Simulation summary

ordered In0.125Ga0.875As (space group #216) | DFT-r2SCAN (remark: without LO-TO splitting) | top optical phonon 259 cm-1
CuP2O6 (cupric metaphosphate) (space group #15) | DFT-r2SCAN (remark: without LO-TO splitting) | top optical phonon 1313 cm-1
Ba5Sb3F (space group I4/mcm) | r²SCAN+rVV10 (remark: without LO-TO splitting) | top optical phonon 244 cm-1
C3H3CsN2O3S (space group #14) | r²SCAN+rVV10 (remark: without LO-TO splitting) | top optical phonon 3316 cm-1
double perovskite TaInSr2O6 | DFT-r2SCAN (remark: without LO-TO splitting) | top optical phonon 813 cm-1
IrBiBa2O6 (space group #2) | PBEsol+U (remark: without LO-TO splitting) | top optical phonon 677 cm-1
Lu3Al5O12 (space group Ia-3d) | DFT-r2SCAN (remark: without LO-TO splitting) | top optical phonon 886 cm-1; vs experimental value: Lu3Al5O12 (Ia-3d): highest zone-centre phonon 864 cm⁻¹ (polycrystal, doped, 295 K, Raman scattering)
ZnNaKO2 (space group #15) | DFT-r2SCAN (remark: without LO-TO splitting) | top optical phonon 540 cm-1
double perovskite TiCoPr2O6 | r²SCAN+U (remark: without LO-TO splitting) | top optical phonon 697 cm-1
BaP (space group #61) | r²SCAN+rVV10 (remark: without LO-TO splitting) | top optical phonon 434 cm-1
RuBiSr2O6 (space group #12) | DFT-r2SCAN (remark: has imaginary modes; without LO-TO splitting) | top optical phonon 674 cm-1
Hf5ScN6 (space group #12) | DFT-r2SCAN (remark: without LO-TO splitting) | top optical phonon 533 cm-1
Bi4SiSe7 (space group #164) | r²SCAN+rVV10 (remark: has imaginary modes; without LO-TO splitting) | top optical phonon 245 cm-1
Mn3MgCu2O8 (space group #212) | PBEsol+U (remark: without LO-TO splitting) | top optical phonon 634 cm-1
GaCsHP3O10 (space group #5) | DFT-r2SCAN (remark: has imaginary modes; without LO-TO splitting) | top optical phonon 1347 cm-1
Sr2Ti6O13 (space group C2/m) | r²SCAN+U (remark: without LO-TO splitting) | top optical phonon 865 cm-1
SnZrO4 (space group #88) | DFT-r2SCAN (remark: has imaginary modes; without LO-TO splitting) | top optical phonon 725 cm-1
B2CS (space group I-42d) | DFT-r2SCAN (remark: without LO-TO splitting) | top optical phonon 1012 cm-1
AgGa5S8 (space group P-42m) | DFT-r2SCAN (remark: without LO-TO splitting) | top optical phonon 392 cm-1
Ba8P4OF2 (space group I4/mmm) | r²SCAN+rVV10 (remark: has imaginary modes; without LO-TO splitting) | top optical phonon 317 cm-1
Ta6Sr3Si4O26 (space group #189) | DFT-r2SCAN (remark: without LO-TO splitting) | top optical phonon 1158 cm-1
Ca2TaVO6 (space group P-1) | r²SCAN+U (remark: without LO-TO splitting) | top optical phonon 864 cm-1
LaScB2O6 (space group #148) | DFT-r2SCAN (remark: without LO-TO splitting) | top optical phonon 1242 cm-1
MoFeLiO4Cl (space group #11) | r²SCAN+U (remark: without LO-TO splitting) | top optical phonon 947 cm-1